* Ba2IrRhBi2F2 [P-4m2]: DFT-PBEsol formation energy -1.62 eV per atom
* lithium tetrachlorogallate [#82]: hybrid DFT (HSE06) formation energy -1.51 eV per atom
* Cs2BaCd2S4 [#12]: TASK mean electron effective mass 0.45 electron masses
* Pt2Pb3 [P-3m1]: AM05 elastic constant C33 94.10 GPa, elastic constant C44 25.60 GPa, Poisson's ratio (Hill average) 0.399, longitudinal speed of sound in a polycrystal 2.812 km/s, transverse speed of sound in a polycrystal 1.155 km/s, elastic Debye temperature 135.3 K
* CaLiGa3 [I-4m2]: DFT (r2SCAN) density 4.393 g/cm³, mean distance to the nearest neighbour 2.669 Å, lattice constant a 4.202 Å, lattice constant c 10.97 Å, mean distance from the Li site to its 4 nearest neighbours 2.583 Å
* C18H10Cl2O2S2 [#2], uniaxially strained by +1.5% along [100], zero transverse strain: PET-OMAD-S+D3(BJ) (machine-learned potential) energy relative to the unstrained cell 0.101 meV/atom, uniaxial stress, positive in tension 0.190 GPa
* CoPd7 [#225]: PET-OMat-S (machine-learned potential) longitudinal speed of sound in a polycrystal 4.492 km/s, transverse speed of sound in a polycrystal 2.157 km/s, elastic Debye temperature 293.6 K
* InGa2Al3P6 [#146]: mBJ mean electron effective mass 0.35 electron masses
* barium titanium sulfide [#156]: DFT (r2SCAN) hole mass (harmonic mean over directions) 0.978 m_e
* PtWTe4 [#166]: revTPSS density of states within about 0.2 eV of the Fermi level 0.405 states/eV per atom
* C14H8Se2 [#61], under an applied pressure of 4 GPa: r2SCAN+rVV10 hole mass (harmonic mean over directions) 0.953 m_e
* δ-GaSe [P63mc]: HSE06+D3 volume 25.0 Å³ per atom [experiment: volume = 24.41 Å³/atom (diffraction)]